crystal  space group  case  method  computed band gap [eV]  experimental value
rubidium mercury bismuth fluoride RbHgBiF6  P312, #149  -  r2SCAN0  6.00  -
Rb4Au4Se2TeS  Imm2, #44  -  HSE06  2.63  -
HfZr2Ru3Fe3Si3  Imm2  -  HSE06  1.62  -
SrAl4O7 (strontium dialuminate)  C2/c, #15  +2% (001) biaxial strain, out-of-plane dimension fixed  HSE06  5.23  SrAl4O7 (C2/c): optical gap 5.11 eV (powder, doped with 15% Dy3+, combustion synthesis, UV absorption)
Rb3ZnF6  P-1  on the lattice of K3ZnF6  PBEsol  0.00  -
orthorhombic MgSiN2  Pna21  +1.2% uniaxial strain along [100]  HSE06  5.46  unstrained MgSiN2 (wurtzite-type superstructure, orthorhombic, Pna21): band gap 5.6 eV (powder, X-ray absorption and emission spectroscopy)
monoclinic BaCO3  P21/m  -  HSE06  6.29  -
monoclinic AgCNS  -  -  GAM  2.80  AgCNS (C2/c): band gap 3.4 eV (powder, nanostructure, diffuse reflectance)
calcium palladium oxide CaPdO3  P63mc, #186  -  PBEsol+DMFT  2.73  -
Mn2As  P4/nmm  +3% uniaxial strain along [100], other dimensions held  PBEsol+DMFT  0.00  -
calcium silver germanide CaAg2Ge2  I4/mmm, #139  -  optB88-vdW  0.00  -
tungsten aluminum carbide W2AlC  P63/mmc, #194  lattice parameters set to Ti2AlC values  TM  0.00  -